{"formula": "NiO", "sg": "Fm-3m, cubic", "experimental value": "highest zone-centre phonon = 399 cm⁻¹ (at room temperature, by infrared reflectivity, on a single crystal)", "xc": "r2SCAN", "remark": "without LO-TO splitting", "highest zone-center phonon [cm⁻¹]": 385}